r²SCAN+rVV10 run on cesium mercury protactinium bromide (CsHgPaBr6) in P-31c finished: main component Vzz of the EFG tensor at Hg = 3.02 ×10²¹ V/m², (Vxx − Vyy)/Vzz at the Hg site = 0.00
HSE06 + spin-orbit coupling run on barium magnesium oxide (Ba2MgO3) in C2/c, p-type conduction finished: maximum PF/τ at 300 K = 11 ×10¹⁰ W/(m K² s), maximum PF/τ at 600 K = 15 ×10¹⁰ W/(m K² s), maximum PF/τ at 900 K = 16 ×10¹⁰ W/(m K² s)
r²SCAN run on BaMgIrO6 in P312, 193Ir Mössbauer spectrum finished: QS(Ir) = -5.49 mm/s, main component Vzz of the EFG tensor at Ir = -35.5 ×10²¹ V/m², (Vxx − Vyy)/Vzz at the Ir site = 0.13
r²SCAN run on Ta-W-Mo compound TaW2Mo3 in P4/mmm finished: lowest plasmon energy ħω_pl = 15.38 eV
HSE06 run on rubidium sodium magnesium fluoride (Rb2NaMgF6) in Fm-3m finished: calculated energy gap = 0.5 eV
HSE06 + spin-orbit coupling run on zirconium nickel arsenide (Zr2NiAs2) in P6_3/mmc, p-type conduction finished: Seebeck coefficient α for a doping density of 1e+21/cm³ at 600 K = -5 μV K⁻¹
r²SCAN+U run on double perovskite La2CoIrO6 finished: main component Vzz of the EFG tensor at Ir = -29.0 ×10²¹ V/m², (Vxx − Vyy)/Vzz at the Ir site = 0.50, magnitude of e²qQ/h at the Ir site = 572 MHz, highest-frequency Ir NQR line = 298 MHz
r²SCAN+rVV10 run on β-BaO2H2(001) with a hexagonal CuS(0001) overlayer finished: minimum atom–atom distance between film and substrate = 1.94 angstrom, interfacial dipole = 1.06 eV
HSE06 + spin-orbit coupling run on Sr2SnS3F2 in Pnma, holes finished: Seebeck coefficient α for a doping density of 1e+18/cm³ at 300 K = 600 μV K⁻¹, Seebeck coefficient α for a doping density of 1e+19/cm³ at 300 K = 403 μV K⁻¹, Seebeck coefficient α for a doping density of 1e+20/cm³ at 300 K = 218 μV K⁻¹, Seebeck coefficient α for a doping density of 1e+21/cm³ at 300 K = 78 μV K⁻¹
r²SCAN+rVV10 shifted to the HSE06 gap run on BaTe2 in C2/m finished: direct absorption coefficient at 589 nm = 14 per μm
r²SCAN+U run on CaCu5-type EuCu5 finished: magnetic Curie temperature = 87 K, TMF = 96 K, Weiss temperature = 96 K, energy span of the magnon dispersion = 8.5 meV, spin-wave stiffness = 44 meV Å², Aex = 1.5 pJ/m [experiment: Curie temperature 57 K]
r²SCAN + spin-orbit coupling run on manganese chromium oxide (Mn3CrO8) in R-3m finished: anisotropy constant K = 0.14 MJ/m³, magnetocrystalline energy = 0.027 meV per magnetic atom
r²SCAN run on Y-Zn-Al compound Y3ZnAl in Cmcm finished: main component Vzz of the EFG tensor at Zn = -0.41 ×10²¹ V/m², (Vxx − Vyy)/Vzz at the Zn site = 0.12, magnitude of e²qQ/h at the Zn site = 1.21 MHz, highest-frequency Zn NQR line = 0.362 MHz, (Vxx − Vyy)/Vzz at the Al site = 0.28
r²SCAN+rVV10 with HSE06 band edges run on vanadium oxide (V2O5) in Cmcm, Mo on the vanadium site, atomic chemical potentials pinned by the products of host decomposition (remark: further charges may be stable) finished: ΔEf(q = +1) with the Fermi energy at the VBM = -1.71 eV, ΔEf(q = 0) with the Fermi energy at the VBM = 1.14 eV, ΔEf(q = -1) with the Fermi energy at the VBM = 5.74 eV
r²SCAN+rVV10 with HSE06 band edges run on β-BiF3(010) with a cubic InSb(100) overlayer (remark: this method missed its lab check) finished: conduction band offset (InSb relative to BiF3) = -0.89 eV
r²SCAN+rVV10 run on Hg2CdTe2Se in Cmc21 finished: rms displacement u_rms of Hg along [100] at T = 298 K = 0.200 angstrom, rms displacement of Hg along the b axis at 298 K = 0.211 angstrom, √⟨u_c²⟩ of Hg at 298 K = 0.211 angstrom, rms displacement u_rms of Cd along [100] at T = 298 K = 0.175 angstrom, rms displacement of Cd along the b axis at 298 K = 0.163 angstrom, √⟨u_c²⟩ of Cd at 298 K = 0.161 angstrom